How well do first-principles methods describe ScNbO4 (P2/c)?

Band gap: calculated: r²SCAN 3.80 eV; HSE 4.90 eV | lab: 4.8 eV (optical gap, from a fit with excitons, not a Tauc plot, at room temperature, by diffuse reflectance, on a powder)